Calculated properties

Compound  Symmetry  Method  Remark  Result  expt.
CaY8  I4/mmm  PET-MAD-S 1.6 (machine-learned potential)  -  Voigt–Reuss–Hill shear modulus 15.82 GPa; E_VRH 40.84 GPa; elastic tensor component C11 58.06 GPa; elastic tensor component C12 12.36 GPa; elastic tensor component C13 26.96 GPa; elastic tensor component C33 44.26 GPa  -
Sc3PdNi2  P4/mmm  PET-OMat-S (machine-learned potential)  -  Voigt–Reuss–Hill shear modulus 36.45 GPa; E_VRH 98.02 GPa; elastic tensor component C11 140.1 GPa; elastic tensor component C12 81.28 GPa; elastic tensor component C13 90.48 GPa; elastic tensor component C33 141.5 GPa  -
Cd3STe3Zn  Amm2  DFT-PBEsol  -  Voigt–Reuss–Hill shear modulus 14.85 GPa; E_VRH 40.14 GPa; ν_VRH 0.352; longitudinal wave velocity of the polycrystalline aggregate 3.393 km/s; transverse acoustic velocity v_T in polycrystalline form 1.623 km/s; Debye temperature from elastic constants 174.7 K  -
Al4CoCu2Pt  I4/mmm  PET-OMat-S (machine-learned potential)  -  Voigt–Reuss–Hill shear modulus 39.29 GPa; E_VRH 108.0 GPa; highest phonon frequency at q = 0 for the cell used in the calculation 348.1 cm⁻¹; mixing enthalpy with respect to Im-3m PtCu3Al4 and Im-3m PtCo3Al4 -4.304 meV per atom; ν_VRH 0.375  -
HgZn4S2Te3  Cm  PET-OMat-S (machine-learned potential)  -  Voigt–Reuss–Hill shear modulus 22.12 GPa; E_VRH 57.33 GPa; ν_VRH 0.296; longitudinal wave velocity of the polycrystalline aggregate 3.672 km/s; transverse acoustic velocity v_T in polycrystalline form 1.978 km/s; Debye temperature from elastic constants 220.0 K  -
Ga2MgSrZn  I-4m2  PET-OMAD-S (machine-learned potential)  -  Voigt–Reuss–Hill shear modulus 28.16 GPa; E_VRH 70.29 GPa; elastic tensor component C11 73.23 GPa; elastic tensor component C12 29.31 GPa; elastic tensor component C13 34.83 GPa; elastic tensor component C33 74.82 GPa  -
CaMn2NP  Cmcm  PET-OMat-S (machine-learned potential)  -  Voigt–Reuss–Hill shear modulus 78.03 GPa; E_VRH 195.4 GPa; ν_VRH 0.252; longitudinal wave velocity of the polycrystalline aggregate 6.840 km/s; transverse acoustic velocity v_T in polycrystalline form 3.938 km/s; Debye temperature from elastic constants 555.6 K  -
CuHfInSe3  P21/m  PET-OMat-S (machine-learned potential)  -  Voigt–Reuss–Hill shear modulus 18.60 GPa; E_VRH 47.21 GPa; ν_VRH 0.269; longitudinal wave velocity of the polycrystalline aggregate 2.979 km/s; transverse acoustic velocity v_T in polycrystalline form 1.674 km/s; Debye temperature from elastic constants 190.3 K  -
Al2AsP  I-42d  hybrid DFT (HSE06)  -  Voigt–Reuss–Hill shear modulus 48.03 GPa; E_VRH 121.0 GPa; elastic tensor component C11 127.8 GPa; elastic tensor component C12 61.77 GPa; elastic tensor component C13 61.88 GPa; elastic tensor component C33 127.6 GPa  -
Ga3Sr2Zn6  P-62m  MACE-MPA-0 (machine-learned potential)  -  Voigt–Reuss–Hill shear modulus 21.50 GPa; E_VRH 55.14 GPa; elastic tensor component C11 75.00 GPa; elastic tensor component C12 29.59 GPa; elastic tensor component C13 24.30 GPa; elastic tensor component C33 73.97 GPa  -
NbO5V  P4/nmm  SevenNet-l3i5+D3(BJ) (machine-learned potential)  -  Voigt–Reuss–Hill shear modulus 40.44 GPa; E_VRH 105.4 GPa; elastic tensor component C11 195.0 GPa; elastic tensor component C12 61.21 GPa; elastic tensor component C13 53.39 GPa; elastic tensor component C33 109.2 GPa  -
Al2As4BIn  R3m  DFT-PBEsol  -  Voigt–Reuss–Hill shear modulus 35.53 GPa; E_VRH 91.69 GPa; elastic tensor component C11 115.2 GPa; elastic tensor component C12 51.30 GPa; elastic tensor component C13 41.37 GPa; elastic tensor component C33 161.8 GPa  -
CuLuO3  Pnma  MACE-MPA-0 (machine-learned potential)  -  Voigt–Reuss–Hill shear modulus 42.14 GPa; E_VRH 111.1 GPa; ν_VRH 0.319; longitudinal wave velocity of the polycrystalline aggregate 4.289 km/s; transverse acoustic velocity v_T in polycrystalline form 2.212 km/s; Debye temperature from elastic constants 331.1 K  -
IrSn4  P4/nbm  PET-MAD-S 1.6 (machine-learned potential)  -  Voigt–Reuss–Hill shear modulus 39.28 GPa; E_VRH 98.26 GPa; elastic tensor component C11 127.1 GPa; elastic tensor component C12 43.39 GPa; elastic tensor component C13 40.14 GPa; elastic tensor component C33 95.68 GPa  -
O2PdRb2  Immm  SevenNet-0 (machine-learned potential)  -  Voigt–Reuss–Hill shear modulus 19.98 GPa; E_VRH 51.98 GPa; ν_VRH 0.301; longitudinal wave velocity of the polycrystalline aggregate 3.617 km/s; transverse acoustic velocity v_T in polycrystalline form 1.931 km/s; Debye temperature from elastic constants 239.9 K  -
CdHgSSe  Pmn21  Stillinger-Weber (force field)  -  Voigt–Reuss–Hill shear modulus 28.01 GPa; E_VRH 72.61 GPa; ν_VRH 0.296; longitudinal wave velocity of the polycrystalline aggregate 3.806 km/s; transverse acoustic velocity v_T in polycrystalline form 2.048 km/s; Debye temperature from elastic constants 228.7 K  -
RbAg3Te2  C2/m  DFT-PBEsol  -  Voigt–Reuss–Hill shear modulus 7.93 GPa; E_VRH 19.83 GPa; ν_VRH 0.249; longitudinal wave velocity of the polycrystalline aggregate 2.107 km/s; transverse acoustic velocity v_T in polycrystalline form 1.217 km/s; Debye temperature from elastic constants 123.8 K  -
Co3Fe4Ni2Pt  Amm2  MACE-MPA-0 (machine-learned potential)  -  Voigt–Reuss–Hill shear modulus 74.27 GPa; E_VRH 195.5 GPa; ν_VRH 0.316; longitudinal wave velocity of the polycrystalline aggregate 5.276 km/s; transverse acoustic velocity v_T in polycrystalline form 2.736 km/s; Debye temperature from elastic constants 399.1 K  -
N8Si5Sn  Pm  MACE-MPA-0 (machine-learned potential)  -  Voigt–Reuss–Hill shear modulus 86.79 GPa; E_VRH 223.6 GPa; highest phonon frequency at q = 0 for the cell used in the calculation 999.8 cm⁻¹; mixing enthalpy with respect to P63/m Si3N4 and P63/m Sn3N4 78.82 meV per atom; ν_VRH 0.288; Vickers hardness H_V from an empirical formula 13.11 GPa  -
AgInSe2  P21  MACE-MPA-0 (machine-learned potential)  -  Voigt–Reuss–Hill shear modulus 10.10 GPa; E_VRH 27.73 GPa; highest phonon frequency at q = 0 for the cell used in the calculation 210.8 cm⁻¹; ν_VRH 0.372; longitudinal wave velocity of the polycrystalline aggregate 3.034 km/s; transverse acoustic velocity v_T in polycrystalline form 1.368 km/s  AgInSe2 (I-42d): transverse speed of sound 1.51 km/s (by ultrasonic resonance interference, on a polycrystal); AgInSe2 (tetragonal chalcopyrite, I-42d): longitudinal speed of sound 3.296 km/s (ceramic, ultrasonic resonance interference)
Mg3RuRh2Sn3  P-62m  DFT-PBEsol  -  Voigt–Reuss–Hill shear modulus 48.39 GPa; E_VRH 127.3 GPa; elastic tensor component C11 202.5 GPa; elastic tensor component C12 109.3 GPa; elastic tensor component C13 75.00 GPa; elastic tensor component C33 140.2 GPa  -
Br5Cs2In  P4/mmm  vdW-DF3-opt2  -  Voigt–Reuss–Hill shear modulus 6.08 GPa; E_VRH 15.82 GPa; elastic tensor component C11 25.95 GPa; elastic tensor component C12 2.48 GPa; elastic tensor component C13 6.22 GPa; elastic tensor component C33 42.02 GPa  -
Co5Fe2Pd5  C2/m  EAM (force field)  -  Voigt–Reuss–Hill shear modulus 55.36 GPa; E_VRH 150.9 GPa; highest phonon frequency at q = 0 for the cell used in the calculation 254.3 cm⁻¹; ν_VRH 0.363; longitudinal wave velocity of the polycrystalline aggregate 5.057 km/s; transverse acoustic velocity v_T in polycrystalline form 2.347 km/s  -
Ag2Cu3Al2  P3m1  PET-OMat-S (machine-learned potential)  -  Voigt–Reuss–Hill shear modulus 37.00 GPa; E_VRH 99.52 GPa; elastic tensor component C11 151.1 GPa; elastic tensor component C12 90.00 GPa; elastic tensor component C13 73.91 GPa; elastic tensor component C33 185.2 GPa  -
FePt6V2  P-62m  SevenNet-0 (machine-learned potential)  not the ground state  Voigt–Reuss–Hill shear modulus 43.92 GPa; E_VRH 123.6 GPa; elastic tensor component C11 302.6 GPa; elastic tensor component C12 196.9 GPa; elastic tensor component C13 164.7 GPa; elastic tensor component C33 342.9 GPa  -
Ba3NiO6Zn2  C2  PET-OMat-S+D3(BJ) (machine-learned potential)  -  Voigt–Reuss–Hill shear modulus 31.01 GPa; E_VRH 83.10 GPa; highest phonon frequency at q = 0 for the cell used in the calculation 605.6 cm⁻¹; mixing enthalpy with respect to P3121 BaZnO2 and P3121 BaNiO2 1.970 meV per atom; ν_VRH 0.340; longitudinal wave velocity of the polycrystalline aggregate 4.755 km/s  -
Sc3Cu7Zn2  R-3m  MACE-MPA-0 (machine-learned potential)  -  Voigt–Reuss–Hill shear modulus 39.21 GPa; E_VRH 104.4 GPa; elastic tensor component C11 157.1 GPa; elastic tensor component C12 76.64 GPa; elastic tensor component C13 70.55 GPa; elastic tensor component C33 178.2 GPa  -
Co2LaLu3Sn5  Cm  PET-OMat-S (machine-learned potential)  -  Voigt–Reuss–Hill shear modulus 38.90 GPa; E_VRH 98.98 GPa; highest phonon frequency at q = 0 for the cell used in the calculation 245.6 cm⁻¹; mixing enthalpy with respect to C2/m Lu4Co2Sn5 and C2/m La4Co2Sn5 -1.113 meV per atom; ν_VRH 0.272; longitudinal wave velocity of the polycrystalline aggregate 3.748 km/s  -
O7SSn4  R3  SevenNet-0 (machine-learned potential)  -  Voigt–Reuss–Hill shear modulus 22.70 GPa; E_VRH 64.82 GPa; highest phonon frequency at q = 0 for the cell used in the calculation 574.6 cm⁻¹; mixing enthalpy with respect to Pa-3 SnO2 and Pa-3 SnS2 122.4 meV per atom; ν_VRH 0.428; longitudinal wave velocity of the polycrystalline aggregate 5.132 km/s  -
InScZn  P63mc  MACE-MPA-0 (machine-learned potential)  -  Voigt–Reuss–Hill shear modulus 47.19 GPa; E_VRH 116.2 GPa; elastic tensor component C11 142.5 GPa; elastic tensor component C12 45.02 GPa; elastic tensor component C13 45.70 GPa; elastic tensor component C33 98.94 GPa  -
AuC2Cr4Ga  P-6m2  MACE-MPA-0 (machine-learned potential)  -  Voigt–Reuss–Hill shear modulus 71.87 GPa; E_VRH 190.0 GPa; elastic tensor component C11 278.7 GPa; elastic tensor component C12 113.9 GPa; elastic tensor component C13 127.5 GPa; elastic tensor component C33 306.0 GPa  -
Cu2Se3Si  Imm2  PET-MAD-S 1.6 (machine-learned potential)  -  Voigt–Reuss–Hill shear modulus 28.95 GPa; E_VRH 76.30 GPa; ν_VRH 0.318; longitudinal wave velocity of the polycrystalline aggregate 4.548 km/s; transverse acoustic velocity v_T in polycrystalline form 2.351 km/s; Debye temperature from elastic constants 285.3 K  -